Calculated properties

Crystal; Symmetry; Case; Functional; Remark; Result; observed
monoclinic In6P5As; #6; tellurium dopant on a phosphorus site (site 2 of 5), site fraction 1/10; r2SCAN; -; "theoretical largest gap near EF 0.628 eV; theoretical E_gap (HOMO-LUMO) 0.000 eV"; -
monoclinic K2CdCl4; #12; bromine dopant on a chlorine site (next to 2 Cd), site fraction 1/16; LDA; -; "theoretical largest gap near EF 3.308 eV; theoretical E_gap (HOMO-LUMO) 3.308 eV"; -
tetragonal lithium aluminum diselenide; #122; neutral aluminum vacancy, supercell size: 32 atoms; TASK; -; "theoretical largest gap near EF 1.813 eV; theoretical E_gap (HOMO-LUMO) 0.490 eV"; undoped LiAlSe2 (Pna21): band gap 3.6 eV (powder, optical band gap)
trigonal In3Ga5TeSe7; #156; aluminum dopant on a gallium site (site 3 of 5), site fraction 1/15; HSE06+D3(BJ); doubtful; theoretical largest gap near EF 0.433 eV; -
orthorhombic BaCu2Te2; #62; -; GW (G0W0@r2SCAN); -; "theoretical largest gap near EF 1.002 eV; theoretical E_gap (HOMO-LUMO) 1.002 eV"; -
BaLa2ZnO5; I4/mcm; -; r2SCAN+D3(BJ)-ATM; -; "theoretical largest gap near EF 3.582 eV; theoretical E_gap (HOMO-LUMO) 3.582 eV"; optical gap 4.7 eV (roughly, from a Tauc plot for an indirect gap, at an unstated temperature, by diffuse reflectance, on a powder)
BaY2O4; Cmcm; neutral Y vacancy, 28-atom cell; PBEsol; -; "theoretical largest gap near EF 2.884 eV; theoretical E_gap (HOMO-LUMO) 0.000 eV"; -
monoclinic Mg2Cd4SSe5; #6; -; PBEsol; -; "theoretical largest gap near EF 1.050 eV; theoretical E_gap (HOMO-LUMO) 1.050 eV"; -
spinel nickel orthogermanate; -; scandium dopant on a nickel site, site fraction 1/8; PBEsol; -; "theoretical largest gap near EF 0.550 eV; theoretical E_gap (HOMO-LUMO) 0.000 eV"; -
double perovskite Sr2CaWO6; #14; yttrium dopant on a strontium site, site fraction 1/8; PBEsol; -; "theoretical largest gap near EF 3.272 eV; theoretical E_gap (HOMO-LUMO) 0.000 eV"; undoped Sr2CaWO6 (double perovskite, P21/c): band gap 3.51 eV (powder, optical gap quoted from earlier work)
tetragonal In3GaP2As2; #115; -; HSE06; -; "theoretical largest gap near EF 0.985 eV; theoretical E_gap (HOMO-LUMO) 0.985 eV"; -
cubic AlB3N4; #215; -; PBEsol+D3(BJ); -; "theoretical largest gap near EF 3.487 eV; theoretical E_gap (HOMO-LUMO) 3.487 eV"; -
monoclinic SnPtS3Se; #12; neutral sulfur antisite on the selenium site, supercell size: 48 atoms; evGW0@r2SCAN; -; "theoretical largest gap near EF 1.681 eV; theoretical E_gap (HOMO-LUMO) 1.681 eV"; -
4H-zinc(II) sulfide; #186; zirconium dopant on a zinc site (site 2 of 2), site fraction 1/16; HSE06; -; "theoretical largest gap near EF 2.558 eV; theoretical E_gap (HOMO-LUMO) 0.240 eV; M_tot per cell 2 μB; maximum site-projected spin moment 1.178 μB"; undoped ZnS (4H, P63mc): band gap 3.85 eV
BeCdSe2; P-4m2; neutral Be interstitial, 32-atom cell; HSE03; -; "theoretical largest gap near EF 1.329 eV; theoretical E_gap (HOMO-LUMO) 1.329 eV"; -
monoclinic Y2VO5; #15; iron dopant on a vanadium site, site fraction 1/4; PBEsol; doubtful; theoretical largest gap near EF 1.362 eV; -
monoclinic Na2Ga2O2SSe; #6; -; HSE06; -; "theoretical largest gap near EF 3.485 eV; theoretical E_gap (HOMO-LUMO) 3.485 eV"; -
triclinic In2Ga5P6As; #1; neutral gallium vacancy (site 1 of 5), supercell size: 42 atoms; DD-RSH-CAM; doubtful; "theoretical largest gap near EF 1.275 eV; M_tot per cell 3 μB; maximum site-projected spin moment 0.238 μB"; -
orthorhombic ordered Ba0.25Sr0.75S; #65; -; HSE06; -; "theoretical largest gap near EF 3.318 eV; theoretical E_gap (HOMO-LUMO) 3.318 eV"; -
monoclinic Ba2LaTaO6; #12; -; optPBE-vdW; -; "theoretical largest gap near EF 3.735 eV; theoretical E_gap (HOMO-LUMO) 3.735 eV"; -
trigonal Mg2Zn4SeTe5; #156; neutral tellurium vacancy (site 4 of 5), supercell size: 36 atoms; r2SCAN; -; "theoretical largest gap near EF 1.419 eV; theoretical E_gap (HOMO-LUMO) 1.419 eV"; -
rhombohedral YCd2BiO6; #146; neutral bismuth vacancy, supercell size: 40 atoms; M05-2X; -; "theoretical largest gap near EF 4.444 eV; theoretical E_gap (HOMO-LUMO) 4.444 eV; M_tot per cell 5 μB; maximum site-projected spin moment 0.734 μB"; -
hexagonal lanthanum(III) oxide; #164; -; rSCAN; -; "theoretical largest gap near EF 4.260 eV; theoretical E_gap (HOMO-LUMO) 4.260 eV"; band gap 6.0 eV (approximate)
Mg3ZnO4; Imm2; -; LDA; -; "theoretical largest gap near EF 1.961 eV; theoretical E_gap (HOMO-LUMO) 1.961 eV"; -
tetragonal potassium tetrafluorobromate(III); #140; selenium dopant on a fluorine site, site fraction 1/16; HSE06; -; "theoretical largest gap near EF 2.090 eV; theoretical E_gap (HOMO-LUMO) 2.090 eV; M_tot per cell 1 μB; maximum site-projected spin moment 0.521 μB"; -
benitoite-type BaSi4O9; -; antimony dopant on a silicon site (6-fold site), site fraction 1/8; DD-RSH-CAM; -; "theoretical largest gap near EF 3.714 eV; theoretical E_gap (HOMO-LUMO) 3.035 eV; M_tot per cell 1 μB; maximum site-projected spin moment 0.411 μB"; -
rhombohedral Ca2LaBiO6; #148; -; PBEsol; -; "theoretical largest gap near EF 2.316 eV; theoretical E_gap (HOMO-LUMO) 2.316 eV"; -
monoclinic Rb2CaZn2Se4; #12; -; HSE06; -; "theoretical largest gap near EF 2.798 eV; theoretical E_gap (HOMO-LUMO) 2.798 eV"; -
In3Ga3P4As2; Pmm2; neutral In vacancy (next to 4 P), 24-atom cell; r2SCAN; doubtful: the moment doesn't fit the electron count, so bands are partly filled on this k-mesh; "theoretical largest gap near EF 0.248 eV; theoretical E_gap (HOMO-LUMO) 0.000 eV"; -
monoclinic Ga5P3Se3; #6; iodine dopant on a selenium site (3-fold site), site fraction 1/9; HSE06; -; "theoretical largest gap near EF 1.548 eV; theoretical E_gap (HOMO-LUMO) 0.000 eV"; -
orthorhombic sodium lanthanum titanate; #31; -; BEEF-vdW; -; "theoretical largest gap near EF 2.217 eV; theoretical E_gap (HOMO-LUMO) 2.217 eV"; -
orthorhombic nickel cyanamide; #63; -; HSE06; doubtful; "theoretical largest gap near EF 3.277 eV; theoretical E_gap (HOMO-LUMO) 3.277 eV"; -